Simulation summary

ordered In0.25Al0.75Sb (No. 25) (-0.8% uniaxial strain along [100]) was studied in PBEsol (remark: without LO-TO splitting), where its highest zone-center phonon frequency equals 326 cm-1.
Within PET-MAD-S 1.6 (machine-learned potential), ordered Zr0.5Hf0.5V2 (No. 216) (on the lattice of ZrV4W) (remark: without LO-TO splitting) is found to have a highest zone-center phonon frequency of 204 cm-1.
ZnAl3 (C2/m) was studied in PET-MAD-S 1.6 (machine-learned potential) (remark: without LO-TO splitting), where its highest zone-center phonon frequency equals 333 cm-1.
Within HSE06, SbAl3As4 (No. 156) (remark: without LO-TO splitting) is found to have a highest zone-center phonon frequency of 368 cm-1.
Within r²SCAN, MnWO4 (No. 2) (on the lattice of CuWO4) (remark: without LO-TO splitting) is found to have a highest zone-center phonon frequency of 890 cm-1. When unstrained MnWO4 (wolframite, P2/c) is measured, the highest zone-centre phonon is 885 cm⁻¹ (highest Raman-active mode (Ag); infrared modes not listed, Raman spectroscopy).
MgCu2GeSe4 (No. 121) (-3% uniaxial strain along [001]) was studied in PET-OMat-S (machine-learned potential) (remark: without LO-TO splitting), where its highest zone-center phonon frequency equals 277 cm-1.
Within HSE06, Na2InAsI6 (No. 146) (remark: without LO-TO splitting) is found to have a highest zone-center phonon frequency of 156 cm-1.
Within WC, SrAuGe3 (No. 107) (remark: without LO-TO splitting) is found to have a highest zone-center phonon frequency of 211 cm-1.
Within PET-MAD-S 1.6 (machine-learned potential), Sr2Zn2Al (No. 71) (remark: without LO-TO splitting) is found to have a highest zone-center phonon frequency of 273 cm-1.
CdPb2SnTe4 (P2/m) was studied in PET-MAD-S 1.6 (machine-learned potential) (remark: without LO-TO splitting), where its highest zone-center phonon frequency equals 111 cm-1.
AgMn2InTe4 (No. 121) was studied in r²SCAN (remark: without LO-TO splitting), where its highest zone-center phonon frequency equals 188 cm-1.
Within PET-MAD-S 1.6 (machine-learned potential), SrIn5 (P6/mmm) (+3.38% shear strain between [11-20] and [0001]) (remark: without LO-TO splitting) is found to have a highest zone-center phonon frequency of 134 cm-1.
Within PBEsol, LaScCu2O2Te2 (No. 99) (remark: without LO-TO splitting) is found to have a highest zone-center phonon frequency of 449 cm-1.
Cu2Ag2SnSb (No. 99) was studied in MACE-MPA-0 (machine-learned potential) (remark: without LO-TO splitting), where its highest zone-center phonon frequency equals 152 cm-1.
Au2SnSb (No. 166) was studied in MACE-MPA-0 (machine-learned potential) (remark: without LO-TO splitting), where its highest zone-center phonon frequency equals 94 cm-1.
Hf5Zn (P-62m) was studied in r²SCAN (remark: without LO-TO splitting), where its highest zone-center phonon frequency equals 156 cm-1.
Within PET-OMAD-S (machine-learned potential), RbKAuBi (No. 11) (remark: without LO-TO splitting) is found to have a highest zone-center phonon frequency of 153 cm-1.
Within HISS, Ag4BC (No. 123) (remark: without LO-TO splitting) is found to have a highest zone-center phonon frequency of 305 cm-1.
GeSe2 (No. 122) (+3% biaxial strain in the (110) plane) was studied in r²SCAN (remark: without LO-TO splitting), where its highest zone-center phonon frequency equals 290 cm-1.
Ti4CN2O (No. 10) was studied in PBEsol (remark: without LO-TO splitting), where its highest zone-center phonon frequency equals 685 cm-1.
PbCd3Se3Te (No. 25) (-3% biaxial strain in the (010) plane) was studied in PBEsol (remark: without LO-TO splitting), where its highest zone-center phonon frequency equals 189 cm-1.
CaF2 (No. 225) (+3.38% shear strain between [110] and [001]) was studied in LDA (remark: without LO-TO splitting), where its highest zone-center phonon frequency equals 342 cm-1. Measurements on unstrained CaF2 (fluorite, Fm-3m) find a highest zone-centre phonon of 323 cm⁻¹ (single crystal, 300 K, Raman spectroscopy).
Within r²SCAN, AgSn3 (No. 123) (remark: without LO-TO splitting) is found to have a highest zone-center phonon frequency of 97 cm-1.
Cu4SnGeS6 (Cm) (+3% biaxial strain in the (100) plane, other dimensions held) was studied in PET-OMat-S (machine-learned potential) (remark: without LO-TO splitting), where its highest zone-center phonon frequency equals 321 cm-1.
GaAl3PAs3 (Cm) was studied in PET-OMat-S (machine-learned potential) (remark: without LO-TO splitting), where its highest zone-center phonon frequency equals 404 cm-1.
CuCl3 (No. 12) was studied in r²SCAN+D3(BJ) (remark: not the ground state; without LO-TO splitting), where its highest zone-center phonon frequency equals 294 cm-1.
Within PET-MAD-S 1.6 (machine-learned potential), RuPtCuAl3 (No. 38) (remark: without LO-TO splitting) is found to have a highest zone-center phonon frequency of 406 cm-1.
Within MACE-MPA-0 (machine-learned potential), CoPt4Ni (No. 123) (+1.5% uniaxial strain along [100]) (remark: without LO-TO splitting) is found to have a highest zone-center phonon frequency of 226 cm-1.
BaMgIn3 (No. 119) (+0.5% biaxial strain in the (001) plane) was studied in HSE06 (remark: without LO-TO splitting), where its highest zone-center phonon frequency equals 189 cm-1.
Within r²SCAN, K4Sr4AsPBi2 (I4mm) (remark: without LO-TO splitting) is found to have a highest zone-center phonon frequency of 191 cm-1.
Within HSE06, CrCoPt2 (P4/mmm) (remark: doubtful: the cell isn't fully relaxed; without LO-TO splitting) is found to have a highest zone-center phonon frequency of 252 cm-1.
SrPtCuZn (No. 160) (+2.4% uniaxial strain along [1-100], other dimensions held) was studied in PBEsol (remark: without LO-TO splitting), where its highest zone-center phonon frequency equals 219 cm-1.